Relaxed structures from a DFT study of interstitial W in As2Se3 (P21/c)

They can include metastable forms and reference structures, such as a clean host or a free molecule. Learned potentials proposed many of the starting structures, and made any amorphous part.

A periodic cell (As24Se36W, charge -4), relaxed in r2SCAN+rVV10 with forces of up to 0.19 eV/Å left:
61
Lattice="0 9.9959 0 0.1042 0 12.0943 12.9675 0 0.0064" pbc="T T T"
As 4.446 3.245 0.144
As 8.077 6.71 0.074
As 12.303 6.747 0.087
As 0.95 3.677 0.152
Se 6.424 2.079 1.124
Se 4.6 8.641 1.064
Se 8.652 8.806 1.115
Se 12.813 8.859 1.154
Se 10.578 2.096 1.519
Se 2.312 0.873 1.695
Se 2.432 5.726 1.753
Se 6.615 5.785 1.811
Se 10.806 5.912 1.84
W 2.643 3.137 2.062
As 6.013 7.897 2.826
As 10.227 8.056 2.814
As 1.494 8.492 2.815
As 4.948 2.457 2.98
As 9.024 2.969 3.192
As 0.422 3.424 3.452
Se 8.461 0.846 4.195
Se 12.847 1.172 4.337
Se 2.539 3.819 4.517
Se 4.507 6.926 4.499
Se 0.178 7.312 4.542
Se 8.84 7.04 4.553
Se 4.234 0.414 4.749
Se 6.168 3.72 4.654
Se 10.418 3.876 4.929
As 6.918 1.746 5.898
As 2.799 1.683 6.017
As 11.336 1.915 6.042
As 5.866 8.206 6.138
As 1.643 8.329 6.205
As 10.159 8.348 6.189
Se 6.445 6.08 7.136
Se 2.147 6.169 7.173
Se 10.952 6.277 7.17
Se 8.406 3.044 7.341
Se 4.204 3.034 7.509
Se 12.825 3.171 7.538
Se 8.585 9.027 7.828
Se 4.34 8.984 7.88
Se 0.111 9.201 7.93
As 8.05 6.649 8.836
As 3.789 6.818 8.847
As 12.464 7.057 8.876
As 7.066 2.306 9.24
As 2.744 2.103 9.261
As 11.651 2.157 9.472
Se 2.317 4.304 10.208
Se 6.811 4.458 10.177
Se 10.869 4.252 10.335
Se 6.759 7.857 10.536
Se 2.49 7.862 10.628
Se 11.007 8.025 10.577
Se 8.783 1.288 10.725
Se 4.305 1.25 10.815
Se 0.294 1.546 11.141
As 9.247 3.277 11.936
As 3.976 6.569 12.09

A periodic cell (As24Se36W, charge -4, net moment 2 μB), relaxed in r2SCAN+rVV10 with forces of up to 0.22 eV/Å left:
61
Lattice="0 9.9959 0 0.1042 0 12.0943 12.9675 0 0.0064" pbc="T T T"
As 4.467 3.301 0.117
As 0.932 3.658 0.116
As 8.032 6.741 0.083
As 12.32 6.7 0.127
Se 4.451 8.707 1.126
Se 6.36 2.066 1.217
Se 8.652 8.818 1.153
Se 12.946 8.771 1.209
Se 10.601 2.079 1.511
Se 2.274 5.752 1.615
Se 2.233 0.943 1.689
Se 6.546 5.822 1.792
Se 10.791 5.885 1.861
W 2.627 3.201 2.047
As 5.942 7.924 2.822
As 10.231 8.031 2.823
As 4.884 2.575 3.008
As 1.534 8.265 2.952
As 9.073 2.972 3.201
As 0.396 3.406 3.363
Se 8.481 0.852 4.195
Se 12.903 1.105 4.306
Se 2.434 3.863 4.501
Se 4.494 6.912 4.508
Se 4.403 0.51 4.636
Se 8.837 7.028 4.563
Se 0.149 7.117 4.595
Se 6.209 3.749 4.677
Se 10.489 3.83 4.945
As 6.964 1.777 5.912
As 2.854 1.618 5.962
As 11.378 1.826 6.012
As 5.875 8.211 6.111
As 1.602 8.289 6.183
As 10.175 8.325 6.188
Se 6.457 6.119 7.163
Se 2.164 6.165 7.204
Se 10.893 6.258 7.234
Se 8.464 3.076 7.357
Se 4.216 3.019 7.455
Se 12.839 3.101 7.528
Se 4.316 9.008 7.808
Se 8.587 9.07 7.797
Se 0.111 9.156 7.924
As 8.045 6.742 8.863
As 3.796 6.853 8.854
As 12.445 7.032 8.912
As 2.779 2.085 9.226
As 7.078 2.357 9.24
As 11.677 2.102 9.476
Se 2.341 4.276 10.182
Se 6.832 4.513 10.171
Se 10.888 4.221 10.309
Se 2.455 7.916 10.587
Se 6.749 7.949 10.559
Se 11.039 8.03 10.632
Se 4.337 1.291 10.832
Se 8.743 1.315 10.761
Se 0.314 1.474 11.143
As 9.297 3.302 11.939
As 3.93 6.648 12.062

A periodic cell (As24Se36W, charge -3, net moment 1 μB), relaxed in r2SCAN+rVV10 with forces of up to 0.14 eV/Å left:
61
Lattice="0 9.9959 0 0.1042 0 12.0943 12.9675 0 0.0064" pbc="T T T"
As 4.467 3.241 0.139
As 0.919 3.661 0.105
As 8.063 6.717 0.069
As 12.309 6.721 0.08
Se 4.525 8.663 1.077
Se 8.648 8.811 1.117
Se 12.909 8.802 1.145
Se 6.305 1.97 1.278
Se 10.616 2.099 1.525
Se 2.286 0.923 1.698
Se 2.384 5.746 1.694
Se 6.586 5.799 1.794
Se 10.811 5.91 1.838
W 2.577 3.174 2.063
As 5.989 7.908 2.816
As 10.229 8.057 2.799
As 1.536 8.341 2.848
As 4.873 2.55 3.069
As 9.06 2.979 3.196
As 0.351 3.41 3.425
Se 8.493 0.86 4.204
Se 12.844 1.148 4.316
Se 2.439 3.839 4.523
Se 4.517 6.939 4.511
Se 8.853 7.046 4.541
Se 0.171 7.258 4.549
Se 4.323 0.519 4.638
Se 6.205 3.743 4.705
Se 10.438 3.872 4.949
As 6.978 1.761 5.926
As 2.807 1.657 5.989
As 11.32 1.875 6.029
As 5.923 8.201 6.125
As 1.648 8.329 6.186
As 10.177 8.341 6.183
Se 6.485 6.092 7.138
Se 2.169 6.184 7.158
Se 10.955 6.274 7.178
Se 8.446 3.058 7.378
Se 4.184 3.013 7.486
Se 12.796 3.127 7.551
Se 4.382 9.004 7.846
Se 8.608 9.04 7.821
Se 0.125 9.188 7.908
As 8.072 6.692 8.849
As 3.817 6.843 8.818
As 12.474 7.055 8.877
As 2.749 2.081 9.254
As 7.051 2.336 9.259
As 11.632 2.104 9.473
Se 2.34 4.277 10.194
Se 6.788 4.491 10.179
Se 10.835 4.21 10.317
Se 6.763 7.892 10.536
Se 2.491 7.879 10.58
Se 11.032 8.037 10.581
Se 4.307 1.251 10.844
Se 8.707 1.301 10.791
Se 0.286 1.517 11.144
As 9.283 3.285 11.964
As 3.967 6.61 12.064

A periodic cell (As24Se36W, charge -3, net moment 3 μB), relaxed in r2SCAN+rVV10 with forces of up to 0.14 eV/Å left:
61
Lattice="0 9.9959 0 0.1042 0 12.0943 12.9675 0 0.0064" pbc="T T T"
As 4.404 3.295 0.104
As 0.933 3.624 0.098
As 8.042 6.747 0.084
As 12.313 6.702 0.113
Se 4.458 8.71 1.102
Se 8.663 8.824 1.155
Se 12.969 8.758 1.201
Se 6.3 2.038 1.277
Se 10.62 2.094 1.504
Se 2.273 5.757 1.608
Se 2.246 0.931 1.826
Se 6.547 5.843 1.795
Se 10.792 5.895 1.854
W 2.611 3.191 2.061
As 5.952 7.951 2.815
As 10.23 8.036 2.83
As 1.531 8.16 2.94
As 4.888 2.635 3.055
As 9.093 2.997 3.188
As 0.312 3.381 3.31
Se 8.494 0.881 4.19
Se 12.837 1.099 4.243
Se 2.332 3.827 4.531
Se 4.502 6.95 4.506
Se 4.442 0.58 4.552
Se 8.834 7.023 4.561
Se 0.129 7.075 4.599
Se 6.24 3.787 4.708
Se 10.499 3.845 4.95
As 2.858 1.655 5.939
As 7.008 1.81 5.923
As 11.344 1.819 5.998
As 5.91 8.214 6.111
As 1.568 8.276 6.175
As 10.183 8.302 6.189
Se 6.468 6.126 7.167
Se 2.182 6.178 7.188
Se 10.903 6.24 7.238
Se 4.195 3.028 7.436
Se 8.492 3.083 7.384
Se 12.834 3.065 7.524
Se 4.364 9.046 7.813
Se 8.609 9.054 7.813
Se 0.091 9.152 7.921
As 3.815 6.898 8.829
As 8.058 6.756 8.868
As 12.45 7.027 8.914
As 2.76 2.068 9.22
As 7.08 2.361 9.258
As 11.678 2.061 9.468
Se 2.371 4.26 10.178
Se 6.806 4.505 10.194
Se 10.898 4.191 10.292
Se 2.477 7.907 10.597
Se 6.756 7.956 10.561
Se 11.035 8.027 10.628
Se 4.314 1.275 10.836
Se 8.711 1.317 10.797
Se 0.331 1.452 11.13
As 9.315 3.317 11.936
As 3.977 6.646 12.062

A periodic cell (As24Se36W, charge -3, net moment 1 μB), relaxed in r2SCAN+rVV10 with forces of up to 0.16 eV/Å left:
61
Lattice="0 9.9959 0 0.1042 0 12.0943 12.9675 0 0.0064" pbc="T T T"
As 3.697 6.755 0.171
As 7.965 6.78 0.209
As 12.372 6.821 0.154
As 8.885 3.918 0.909
Se 0.161 8.89 1.113
Se 4.298 8.838 1.2
Se 8.627 8.868 1.224
Se 1.692 2.18 1.293
Se 6.288 1.816 1.371
Se 10.815 1.207 1.949
Se 2.134 5.936 1.868
Se 10.926 6.066 1.944
Se 6.468 5.936 1.953
As 1.633 8.076 2.859
As 5.841 8.064 2.904
As 10.185 8.152 2.925
As 9.14 2.504 3.141
As 5.022 2.925 3.103
As 0.619 3 3.23
Se 4.451 0.842 4.255
Se 0.255 0.876 4.326
Se 6.722 3.723 4.61
Se 8.862 6.933 4.582
Se 4.464 7.01 4.612
Se 0.206 7.082 4.587
Se 8.536 0.496 4.689
Se 10.619 3.679 4.701
Se 2.378 3.83 4.697
As 11.517 1.764 5.845
As 2.933 1.821 5.892
As 7.056 1.721 6.069
As 5.919 8.22 6.232
As 10.163 8.229 6.195
As 1.657 8.271 6.202
Se 12.964 3.132 7.241
Se 2.209 6.182 7.235
Se 10.895 6.17 7.228
Se 6.472 6.074 7.261
Se 4.385 3.098 7.362
Se 8.515 3.029 7.561
Se 8.571 8.971 7.848
Se 0.104 9.074 7.91
Se 4.401 9.068 7.886
As 11.459 2.231 8.93
As 3.819 6.811 8.928
As 8.039 6.843 8.929
As 12.453 6.938 8.908
As 2.899 2.378 9.181
As 7.317 1.989 9.398
Se 10.867 4.199 10.124
Se 2.667 4.464 10.198
Se 6.749 4.069 10.44
Se 2.445 7.949 10.622
Se 6.67 7.934 10.626
Se 11.055 7.994 10.621
Se 9.114 1.021 10.732
Se 12.897 1.421 10.724
Se 4.361 1.241 10.785
As 5.008 3.21 11.939
As 12.974 3.478 12.005
W 10.539 2.494 12.082

A periodic cell (As24Se36W, charge +5, net moment 1 μB), relaxed in r2SCAN+rVV10 with forces of up to 0.12 eV/Å left:
61
Lattice="0 9.9959 0 0.1042 0 12.0943 12.9675 0 0.0064" pbc="T T T"
As 8.107 6.782 0.144
As 12.512 6.815 0.132
As 3.762 6.776 0.215
Se 8.782 8.823 1.206
Se 0.269 8.86 1.336
Se 4.042 8.989 1.28
Se 2.022 1.989 1.41
Se 6.232 2.006 1.413
Se 10.582 1.93 1.454
Se 6.441 6.015 1.803
Se 11.027 5.96 1.847
Se 2.359 5.777 1.896
As 10.307 8.029 2.879
As 1.778 7.817 3.046
As 4.838 3.002 3.188
As 9.21 2.964 3.155
As 0.196 2.957 3.33
As 6.62 7.88 3.252
Se 12.848 0.743 4.243
Se 4.267 0.893 4.196
Se 8.631 0.904 4.243
Se 8.79 6.898 4.504
Se 4.82 7.078 4.628
Se 10.982 3.719 4.741
Se 0.266 6.928 4.672
Se 1.893 3.788 4.819
Se 6.419 3.824 4.827
As 2.665 1.735 5.815
As 7.084 1.805 5.91
As 11.373 1.638 5.955
As 1.685 8.249 6.198
As 10.237 8.228 6.25
As 6.028 8.426 6.28
Se 2.491 6.206 7.187
Se 10.821 6.14 7.255
Se 4.055 3.042 7.384
Se 6.423 6.287 7.394
Se 8.513 3.021 7.508
Se 12.789 2.965 7.488
Se 13.034 9.035 7.846
Se 4.422 9.239 7.875
Se 8.771 9.075 7.961
As 4.144 7.005 8.73
As 12.48 6.911 8.861
As 2.494 2.204 9.001
As 8.159 6.987 9.013
As 7.162 1.94 9.213
As 11.447 1.918 9.2
Se 6.401 4.014 10.238
Se 2.099 4.248 10.197
Se 11.091 3.987 10.339
Se 4.136 1.165 10.644
Se 11.171 7.966 10.647
Se 2.3 7.939 10.662
Se 6.807 8.058 10.714
Se 8.732 1.193 10.88
Se 0.194 1.168 10.963
As 4.919 3.164 11.931
As 0.615 3.352 11.901
As 9.366 3.219 11.953
W 2.412 9.979 12.089

A periodic cell (As24Se36W, charge +1, net moment 1 μB), relaxed in r2SCAN+rVV10 with forces of up to 0.12 eV/Å left:
61
Lattice="0 9.9959 0 0.1042 0 12.0943 12.9675 0 0.0064" pbc="T T T"
As 3.998 6.797 0.125
As 8.038 6.831 0.196
Se 8.719 8.859 1.249
Se 0.386 9.139 1.336
Se 1.956 2.136 1.376
Se 6.295 2.107 1.418
Se 10.613 2.061 1.422
Se 4.156 8.863 1.365
Se 2.561 5.601 1.864
Se 6.467 6.023 1.908
Se 11.075 6.13 1.994
W 0.575 6.853 2.172
As 2.078 8.79 2.899
As 5.989 8.129 2.978
As 10.197 8.125 3.02
As 0.501 3.053 3.102
As 9.226 3.138 3.123
As 4.904 3.096 3.168
Se 12.813 0.941 4.126
Se 8.577 1.027 4.124
Se 4.411 0.97 4.177
Se 12.962 6.841 4.631
Se 8.66 7.13 4.635
Se 4.594 7.1 4.662
Se 2.084 3.772 4.787
Se 6.453 3.903 4.848
Se 10.767 3.899 4.805
As 2.747 1.723 5.822
As 11.347 1.81 5.839
As 7.103 1.847 5.88
As 1.563 8.128 6.06
As 10.137 8.233 6.279
As 5.939 8.318 6.329
Se 2.345 6.099 7.133
Se 10.526 6.137 7.352
Se 6.526 6.223 7.365
Se 4.125 2.897 7.458
Se 12.812 2.907 7.458
Se 8.516 3.032 7.499
Se 13.019 8.885 7.814
Se 4.308 9.058 7.987
Se 8.683 9.147 8.015
As 12.448 6.717 8.713
As 3.837 6.847 8.84
As 8.121 7.027 9.02
As 11.404 1.825 9.14
As 2.761 1.837 9.186
As 7.105 2.002 9.203
Se 2.092 3.974 10.089
Se 10.9 3.97 10.129
Se 6.49 4.112 10.199
Se 12.961 1.036 10.811
Se 11.581 7.557 10.812
Se 2.393 7.847 10.759
Se 6.706 8.078 10.753
Se 4.373 1.177 10.873
Se 8.641 1.218 10.903
As 0.455 6.298 11.716
As 0.575 3.163 11.8
As 4.957 3.259 11.899
As 9.363 3.276 11.882

A periodic cell (As24Se36W, charge +4, net moment 2 μB), relaxed in HSE06:
61
Lattice="0 9.9959 0 0.1042 0 12.0943 12.9675 0 0.0064" pbc="T T T"
As 12.498 6.786 0.124
As 3.715 6.817 0.182
As 8.106 6.801 0.157
Se 8.788 8.828 1.199
Se 3.994 8.983 1.244
Se 0.243 8.829 1.312
Se 6.197 2.019 1.425
Se 2.043 2.104 1.414
Se 10.584 1.97 1.453
Se 11.012 5.994 1.848
Se 6.466 6.081 1.833
Se 2.327 5.833 1.879
As 10.3 8.049 2.872
As 1.751 7.855 3.028
As 0.335 2.906 3.245
As 4.872 3.045 3.201
As 9.223 2.984 3.172
As 6.627 7.919 3.287
Se 12.901 0.758 4.211
Se 4.276 0.949 4.191
Se 8.634 0.917 4.226
Se 8.804 6.951 4.5
Se 0.289 6.937 4.671
Se 4.871 7.075 4.662
Se 10.913 3.707 4.771
Se 1.925 3.768 4.809
Se 6.464 3.809 4.839
As 2.7 1.751 5.827
As 11.386 1.645 5.885
As 7.098 1.78 5.896
As 1.669 8.242 6.213
As 10.227 8.226 6.24
As 6.045 8.389 6.349
Se 10.81 6.144 7.236
Se 2.477 6.231 7.215
Se 4.074 3.031 7.398
Se 6.504 6.281 7.373
Se 8.509 2.936 7.526
Se 12.763 2.923 7.465
Se 13.022 8.999 7.849
Se 4.421 9.235 7.908
Se 8.784 9.045 7.964
As 12.453 6.89 8.845
As 4.027 7.073 8.831
As 2.56 2.169 9.032
As 8.173 6.956 8.989
As 7.15 1.901 9.227
As 11.445 1.892 9.177
Se 6.396 3.957 10.234
Se 2.091 4.207 10.196
Se 11.04 3.94 10.294
Se 2.284 7.88 10.615
Se 11.179 7.935 10.639
Se 4.112 1.21 10.709
Se 6.832 8.022 10.692
Se 8.723 1.175 10.888
Se 0.188 1.194 10.975
As 9.366 3.201 11.934
As 0.648 3.344 11.926
As 4.904 3.202 11.954
W 2.304 9.975 12.088

A periodic cell (As24Se36W, charge +3, net moment 3 μB), relaxed in HSE06:
61
Lattice="0 9.9959 0 0.1042 0 12.0943 12.9675 0 0.0064" pbc="T T T"
W 2.166 9.99 0.003
As 3.748 6.634 0.146
As 8.003 6.791 0.176
As 12.461 6.801 0.154
Se 4.317 8.806 0.99
Se 8.644 8.822 1.218
Se 0.252 8.819 1.341
Se 6.229 2.033 1.454
Se 10.593 1.998 1.482
Se 2.078 2.111 1.452
Se 6.331 6.064 1.818
Se 2.314 5.831 1.905
Se 10.969 6.043 1.875
As 5.875 8.124 2.91
As 10.215 8.102 2.88
As 1.815 7.903 3.004
As 9.264 3.046 3.208
As 4.884 3.055 3.209
As 0.376 2.927 3.264
Se 12.929 0.778 4.221
Se 4.276 0.955 4.192
Se 8.658 0.967 4.222
Se 8.87 7.049 4.581
Se 4.575 7.078 4.622
Se 0.336 7.004 4.657
Se 10.96 3.737 4.812
Se 1.965 3.765 4.847
Se 6.466 3.824 4.846
As 2.71 1.735 5.855
As 11.423 1.66 5.906
As 7.116 1.794 5.899
As 1.721 8.248 6.246
As 10.28 8.202 6.21
As 5.975 8.33 6.207
Se 2.462 6.219 7.258
Se 10.925 6.17 7.263
Se 6.449 6.253 7.294
Se 4.093 2.978 7.445
Se 8.524 2.948 7.528
Se 12.826 2.909 7.491
Se 0.155 9.032 7.909
Se 8.742 9.029 7.889
Se 4.464 9.206 7.891
As 4.049 7.058 8.843
As 12.511 6.933 8.899
As 8.136 6.951 8.903
As 2.618 2.078 9.1
As 7.181 1.893 9.228
As 11.525 1.866 9.204
Se 6.419 3.947 10.235
Se 2.119 4.15 10.198
Se 11.07 3.926 10.295
Se 6.801 7.997 10.626
Se 2.355 7.867 10.654
Se 11.17 7.96 10.656
Se 4.185 1.164 10.761
Se 8.75 1.175 10.892
Se 0.114 1.177 11.115
As 9.393 3.207 11.933
As 4.93 3.187 11.957
As 0.69 3.346 11.961

A periodic cell (As24Se36W, charge +2), relaxed in HSE06:
61
Lattice="0 9.9959 0 0.1042 0 12.0943 12.9675 0 0.0064" pbc="T T T"
As 12.255 6.289 0.069
As 7.947 6.724 0.17
Se 8.637 8.778 1.179
Se 0.587 9.028 1.175
Se 6.308 2.079 1.424
Se 10.624 2.065 1.435
Se 1.969 2.173 1.387
Se 4.188 8.821 1.351
Se 2.477 5.606 1.765
Se 6.442 5.954 1.9
Se 11.046 6.044 2.115
W 0.593 6.875 2.219
As 10.143 8.243 2.946
As 2.14 8.864 2.879
As 5.961 8.036 2.957
As 0.554 3.054 3.143
As 9.214 3.06 3.148
As 4.943 3.049 3.174
Se 12.862 0.945 4.095
Se 8.604 0.964 4.141
Se 4.434 0.95 4.209
Se 12.937 6.885 4.627
Se 8.815 7.143 4.621
Se 4.608 7.048 4.654
Se 2.134 3.752 4.811
Se 6.496 3.832 4.843
Se 10.742 3.826 4.843
As 2.797 1.72 5.85
As 11.392 1.77 5.845
As 7.124 1.792 5.888
As 1.538 8.147 6.076
As 6.012 8.271 6.248
As 10.219 8.251 6.312
Se 2.233 6.133 7.14
Se 6.636 6.194 7.265
Se 10.672 6.194 7.429
Se 4.157 2.919 7.466
Se 12.818 2.889 7.454
Se 8.531 2.96 7.5
Se 0.087 8.973 7.848
Se 4.411 9.036 7.877
Se 8.662 9.107 7.967
As 3.839 6.887 8.752
As 12.455 6.903 8.917
As 8.139 6.979 8.954
As 2.783 1.933 9.207
As 11.44 1.855 9.159
As 7.133 1.958 9.211
Se 10.863 3.962 10.148
Se 2.193 4.049 10.163
Se 6.544 4.059 10.205
Se 2.529 7.932 10.568
Se 6.609 7.912 10.722
Se 13.015 1.149 10.834
Se 11.351 8.006 10.795
Se 4.359 1.212 10.885
Se 8.681 1.18 10.886
As 0.631 3.225 11.826
As 9.346 3.222 11.89
As 5.016 3.254 11.905
As 4.037 6.86 12.056

A periodic cell (As24Se36W, charge +1, net moment 1 μB), relaxed in HSE06:
61
Lattice="0 9.9959 0 0.1042 0 12.0943 12.9675 0 0.0064" pbc="T T T"
As 3.746 6.767 0.124
As 8.039 6.792 0.157
As 12.325 6.757 0.187
Se 4.322 8.827 1.159
Se 8.671 8.815 1.241
Se 12.965 8.82 1.178
Se 1.917 1.976 1.45
Se 6.277 1.95 1.464
Se 10.604 2.089 1.459
Se 6.409 5.933 1.747
Se 2.207 5.963 1.816
Se 10.8 5.942 1.876
As 5.888 8.021 2.8
As 1.619 8.079 2.783
As 10.174 8 2.951
As 0.584 3.083 3.147
As 4.881 2.946 3.167
As 9.255 3.132 3.176
Se 4.284 0.877 4.225
Se 12.843 1.052 4.208
Se 8.798 1.041 4.284
Se 8.621 6.873 4.481
Se 0.239 7.047 4.511
Se 4.498 7.046 4.555
Se 10.868 4.08 4.693
Se 2.175 3.796 4.808
Se 6.42 3.761 4.82
As 2.751 1.759 5.888
As 7.148 1.777 5.907
As 11.401 2.079 5.879
As 1.624 8.171 6.118
As 5.849 8.3 6.115
As 10.806 9.112 6.188
W 9.184 7.274 6.854
Se 6.762 6.202 7.091
Se 2.193 6.155 7.226
Se 10.935 5.827 7.372
Se 4.162 2.926 7.496
Se 12.924 3.023 7.535
Se 8.412 3.055 7.541
Se 12.839 8.936 7.764
Se 4.413 8.998 7.895
Se 9.257 9.495 7.893
As 3.775 6.905 8.886
As 8.102 6.548 9.049
As 12.528 6.894 8.999
As 2.774 1.93 9.215
As 11.446 2.069 9.21
As 7.084 1.984 9.273
Se 2.233 4.02 10.253
Se 6.421 4.028 10.325
Se 10.861 4.136 10.288
Se 6.921 8.028 10.531
Se 2.421 7.923 10.587
Se 11.074 7.915 10.604
Se 4.317 1.093 10.859
Se 8.695 1.232 10.902
Se 12.953 1.199 10.866
As 0.678 3.205 11.933
As 4.927 3.102 11.982
As 9.315 3.273 11.953

A periodic cell (As24Se36W), relaxed in HSE06:
61
Lattice="0 9.9959 0 0.1042 0 12.0943 12.9675 0 0.0064" pbc="T T T"
As 3.775 6.764 0.124
As 8.032 6.809 0.126
As 12.313 6.76 0.144
Se 4.33 8.817 1.17
Se 8.676 8.808 1.242
Se 12.962 8.801 1.181
Se 1.91 1.976 1.458
Se 6.278 1.957 1.471
Se 10.611 2.089 1.475
Se 6.424 5.934 1.739
Se 2.22 5.941 1.808
Se 10.784 5.917 1.825
As 1.616 8.046 2.781
As 5.895 8.007 2.814
As 10.154 7.951 2.958
As 4.878 2.946 3.177
As 0.573 3.083 3.158
As 9.274 3.165 3.182
Se 4.281 0.872 4.23
Se 12.828 1.045 4.207
Se 8.818 1.07 4.292
Se 8.586 6.839 4.456
Se 0.243 7.042 4.525
Se 4.491 7.037 4.546
Se 10.876 4.091 4.71
Se 2.169 3.796 4.815
Se 6.401 3.76 4.835
As 2.743 1.752 5.887
As 7.167 1.769 5.917
As 11.385 2.065 5.881
As 1.611 8.186 6.139
As 5.873 8.263 6.122
As 10.755 9.092 6.143
W 9.169 7.328 6.809
Se 6.774 6.182 7.109
Se 2.209 6.169 7.233
Se 10.816 5.824 7.447
Se 4.155 2.914 7.499
Se 12.913 3.018 7.539
Se 8.397 3.092 7.541
Se 12.853 8.949 7.784
Se 4.431 8.992 7.891
Se 9.218 9.578 7.861
As 3.804 6.904 8.891
As 8.162 6.584 9.032
As 12.573 6.919 8.961
As 2.766 1.924 9.223
As 11.432 2.067 9.215
As 7.109 1.983 9.275
Se 2.224 4.015 10.257
Se 6.432 4.028 10.325
Se 10.878 4.136 10.317
Se 6.906 8.035 10.517
Se 2.459 7.921 10.597
Se 11.08 7.917 10.564
Se 4.315 1.097 10.867
Se 8.721 1.237 10.901
Se 12.951 1.192 10.866
As 0.667 3.198 11.939
As 4.937 3.109 11.981
As 9.332 3.28 11.967

A periodic cell (As24Se36W, charge -1, net moment 1 μB), relaxed in HSE06 with forces of up to 0.10 eV/Å left:
61
Lattice="0 9.9959 0 0.1042 0 12.0943 12.9675 0 0.0064" pbc="T T T"
As 12.317 6.744 0.122
As 3.76 6.787 0.132
As 8.041 6.766 0.136
Se 4.329 8.828 1.186
Se 8.71 8.771 1.231
Se 12.939 8.787 1.185
Se 1.89 1.991 1.462
Se 6.273 1.986 1.478
Se 10.606 2.056 1.492
Se 6.392 5.929 1.745
Se 10.829 5.867 1.807
Se 2.208 5.954 1.816
As 1.584 8.047 2.806
As 5.904 8.007 2.828
As 10.152 7.883 2.966
As 4.887 2.986 3.194
As 0.537 3.076 3.166
As 9.267 3.168 3.178
Se 4.281 0.902 4.233
Se 12.804 1.025 4.198
Se 8.795 1.077 4.286
Se 8.562 6.812 4.432
Se 0.224 7.053 4.569
Se 4.502 7.066 4.572
Se 10.863 4.089 4.715
Se 2.131 3.802 4.823
Se 6.403 3.796 4.846
As 2.727 1.754 5.883
As 7.176 1.778 5.935
As 11.346 2.029 5.867
As 1.606 8.216 6.179
As 5.907 8.274 6.17
As 10.758 9.096 6.152
W 9.171 7.365 6.758
Se 2.252 6.187 7.235
Se 6.805 6.207 7.163
Se 11.003 5.859 7.357
Se 4.128 2.929 7.496
Se 12.895 2.941 7.533
Se 8.411 3.136 7.536
Se 9.023 9.676 7.679
Se 4.428 9.044 7.905
Se 12.92 8.951 7.859
As 3.822 6.949 8.898
As 12.516 6.851 8.949
As 8.347 6.541 9.02
As 2.76 1.928 9.23
As 11.416 2.009 9.214
As 7.117 2.014 9.261
Se 2.193 4.016 10.258
Se 6.468 4.059 10.336
Se 10.846 4.088 10.289
Se 6.986 7.963 10.496
Se 2.45 7.946 10.599
Se 11.044 7.888 10.564
Se 4.329 1.123 10.867
Se 8.694 1.216 10.893
Se 12.953 1.173 10.874
As 0.637 3.193 11.937
As 4.949 3.138 11.975
As 9.341 3.246 11.974

A periodic cell (As24Se36W, charge -2), relaxed in HSE06 with forces of up to 0.10 eV/Å left:
61
Lattice="0 9.9959 0 0.1042 0 12.0943 12.9675 0 0.0064" pbc="T T T"
As 12.55 6.739 0.152
As 7.837 6.751 0.167
Se 0.26 8.787 1.15
Se 2.357 5.564 1.253
Se 8.374 8.687 1.438
Se 1.788 1.888 1.514
Se 10.468 2.046 1.514
Se 6.322 2.17 1.512
Se 6.049 5.743 1.455
Se 4.342 9.509 1.484
Se 10.902 5.982 1.784
W 3.981 7.369 2.07
As 10.294 8.07 2.783
As 1.801 8.508 2.96
As 0.387 2.899 3.213
As 9.115 3.095 3.238
As 4.898 3.124 3.256
As 5.943 7.311 3.82
Se 12.734 0.848 4.303
Se 4.353 1.013 4.33
Se 8.547 1.008 4.271
Se 3.974 6.142 4.27
Se 0.404 7.05 4.367
Se 9.144 7.098 4.66
Se 1.887 3.721 4.889
Se 6.448 3.928 4.914
Se 10.698 3.86 4.893
As 2.728 1.735 5.929
As 11.268 1.808 5.963
As 7.061 1.883 5.979
As 1.694 8.135 6.079
As 6.224 8.635 6.07
As 10.615 8.239 6.228
Se 6.769 6.549 7.059
Se 2.236 6.15 7.243
Se 11.146 6.186 7.284
Se 12.729 2.92 7.574
Se 4.027 2.979 7.556
Se 8.472 3.076 7.576
Se 4.4 9.22 7.58
Se 0.242 9.092 7.827
Se 9.158 9.135 7.978
As 3.894 7.151 8.69
As 8.31 7.074 8.84
As 12.71 7.029 8.946
As 7.082 1.98 9.249
As 2.788 1.794 9.267
As 11.305 1.959 9.284
Se 2.135 3.874 10.259
Se 6.5 4.074 10.252
Se 10.776 4.064 10.298
Se 2.532 8.134 10.398
Se 6.847 8.043 10.529
Se 11.253 7.966 10.642
Se 4.46 1.139 10.846
Se 12.821 1.118 10.947
Se 8.588 1.207 10.971
As 3.868 6.553 11.75
As 4.979 3.249 11.949
As 0.599 3.14 11.963
As 9.224 3.271 11.984
